First-principles data

crystal	space group	case	method	theoretical VBM–CBM gap [eV]	measured
Hg5SSeTe3	R3m	-1% uniaxial strain along [0001]	GGA-PBEsol	0.00	-
GeSiO4	P2/c	-	r²SCAN	4.20	-
AgTa8	I4/mmm	-	HSE03	0.00	-
BiSnIn2Co	P3m1	-	GGA-PBEsol	0.00	-
AgKSe	P4/nmm	+1.8% shear strain between [001] and [110]	HSE06	1.37	-
ZnHgS2	Pna21	-	HSE06	1.71	-
Li4Al4SiGe3	P-43m	-	PBE0	0.98	-
alpha-SnS	Pnma	+2% biaxial strain in the (100) plane, other dimensions held	SCAN+rVV10	1.44	unstrained SnS (alpha-SnS, orthorhombic Pnma): band gap 1.05 eV
kesterite-type ZnCu2GeTe4	-	-0.5% biaxial strain in the (110) plane	HISS	1.02	-
TlPtTiLi	F-43m	-	r²SCAN	0.98	-
AlIn3SbAs3	Pmm2	on the lattice of In3AlSbP3	GGA-PBEsol	0.36	-
Sr2AlTaO6 (strontium aluminum tantalate)	P4/mmm	-	HSE06	2.48	-